{"compound": "monoclinic Ti2HfGeO8", "space_group": "Pm, No. 6", "method": "GW (G0W0@r2SCAN)", "calculated widest DOS gap near the Fermi level EF [eV]": 5.247, "calculated energy gap between occupied and unoccupied states [eV]": 5.247}
{"compound": "(110)-oriented monoclinic MoPAs surface", "space_group": "C2/m, No. 12", "system": "11.8 Å film", "method": "r2SCAN", "specific surface energy [J m⁻²]": 1.3}
{"compound": "VNbO4", "space_group": "Pbcn", "method": "PBEsol", "magnetization M [μB per atom]": 0.3}
{"compound": "tetragonal ZnIr4Nb3", "space_group": "P4/mmm, No. 123", "system": "In atom occupying a Zn lattice site (In_Zn), 1 in 4", "method": "r2SCAN", "DOS within ~0.4 eV of EF [states/eV per atom]": 0.730}
{"compound": "monoclinic ordered GeS0.5Se0.5", "space_group": "P21/c, No. 14", "system": "sheet, 2 layers", "method": "r2SCAN+rVV10", "calculated VBM–CBM gap [eV]": 1.5, "experiment": "bulk GeS0.5Se0.5 (alloy, Pnma): band gap 1.28 eV (optical absorption)"}
{"compound": "tetragonal Ga8Ru5CoFe2", "space_group": "I4/mmm, No. 139", "method": "MACE-MPA-0 (machine-learned potential)", "formation energy per atom [eV per atom]": -0.2}
{"compound": "tetragonal Ga3AgTi4", "space_group": "P4/mmm, No. 123", "method": "r2SCAN", "DOS within ~0.4 eV of EF [states/eV per atom]": 0.771}
{"compound": "tetragonal CoMn4Ti5", "space_group": "P4/mmm, No. 123", "method": "PBEsol", "DOS within ~0.2 eV of EF [states/eV per atom]": 0.985, "spin polarization near the Fermi level [%]": -25.25, "largest local spin magnetic moment μ_spin [Bohr magnetons]": 0.814}
{"compound": "PbSn2Te3", "space_group": "Immm", "system": "(010) surface, 12.7 Å film", "method": "SCAN+rVV10", "remark": "doubtful: it includes the strain energy of another functional's geometry", "specific surface energy [J m⁻²]": 0.3}
{"compound": "Heusler AlRu2Nb", "system": "Mo atom occupying an Al lattice site (Mo_Al), 1 in 8", "method": "revTPSS", "DOS within ~0.4 eV of EF [states/eV per atom]": 0.301}
{"compound": "Ca2Pt3Zn", "space_group": "R-3m", "method": "r2SCAN", "unit-cell parameter a [Å]": 5.557, "c lattice constant [Å]": 12.36}
{"compound": "orthorhombic CuCa2O3", "space_group": "Immm, No. 71", "system": "H atom occupying an O lattice site (H_O) (next to 1 Cu), 3.7% H", "method": "HISS", "remark": "doubtful: the cell isn't fully relaxed", "DOS within ~0.4 eV of EF [states/eV per atom]": 0.066}
{"compound": "chalcopyrite CdSiAs2", "system": "Nb atom occupying a Cd lattice site (Nb_Cd), 1 in 10", "method": "HSE06", "unit-cell parameter a [Å]": 5.900, "c lattice constant [Å]": 10.99, "⟨dNN⟩ (dopant site, 4-fold coordination) [Å]": 2.556, "ΔV_atom/V_atom [%]": -0.271}
{"compound": "monoclinic ordered MoSe0.5Te1.5", "space_group": "Pm, No. 6", "system": "sheet, 1 layer", "method": "PET-OMat-S (machine-learned potential)", "remark": "doubtful: it includes the strain energy of another functional's geometry", "formation energy per atom [eV per atom]": -0.4}
{"compound": "(110)-oriented tetragonal Al4Cu3Co surface", "space_group": "P4/mmm, No. 123", "system": "8.2 Å film", "method": "PBEsol", "workfunction [eV]": 4.7}
{"compound": "tetragonal Al4CuPt3Ca2", "space_group": "P-4m2, No. 115", "system": "neutral antisite Ca on the Pt sublattice (Ca_Pt) (4-fold site), 30-atom cell", "method": "MS-PBEl", "DOS within ~0.4 eV of EF [states/eV per atom]": 0.476}
{"compound": "(11-20)-oriented rhombohedral Co4RhIr3 surface", "space_group": "R3m, No. 160", "system": "6.6 Å film", "method": "r2SCAN", "magnetization M [μB per atom]": 1.1}
{"compound": "α-Nb2C", "space_group": "Pnma, No. 62", "system": "Si atom occupying a C lattice site (Si_C), 1 in 8", "method": "r2SCAN+D3(BJ)-ATM", "DOS within ~0.4 eV of EF [states/eV per atom]": 0.438}
{"compound": "monoclinic Sn5BaTe6", "space_group": "C2/m, No. 12", "method": "HSE06", "calculated VBM–CBM gap [eV]": 0.9}
{"compound": "trigonal RuV2", "space_group": "P-3m1, No. 164", "method": "OFR2", "remark": "doubtful: it includes the strain energy of another functional's geometry", "formation energy per atom [eV per atom]": -0.3}
{"compound": "tetragonal Ni4Sc8ZnLi3", "space_group": "I4/mmm, No. 139", "method": "r2SCAN", "atomic volume [Å³ per atom]": 18}
{"compound": "Ga2GeSe", "space_group": "I-42d", "system": "(110) surface, 10.1 Å film", "method": "vdW-DF-cx", "remark": "doubtful: it includes the strain energy of another functional's geometry", "specific surface energy [J m⁻²]": 0.7}
{"compound": "monoclinic AlSr2GeP", "space_group": "P21/m, No. 11", "method": "PBEsol", "bulk modulus B0 [GPa]": 35}
{"compound": "(010)-oriented orthorhombic Cu3Ag7 surface", "space_group": "Amm2, No. 38", "system": "7.9 Å film", "method": "PET-OMAD-S (machine-learned potential)", "specific surface energy [J m⁻²]": 1.2}